Measurements on TaSiAs (P4/nmm) find a volume of 16.03 Å³/atom (diffraction). Within DFT-PBEsol, TaSiAs (P4/nmm, #129) is found to have a V/N of 15.8 Å³ per atom.
Within DFT-r2SCAN, Sn₂GeSi (P4̄m2, #115) (remark: doubtful: the gap is so narrow that the bands may be inverted) is found to have an electron band mass of 0.02 m_e.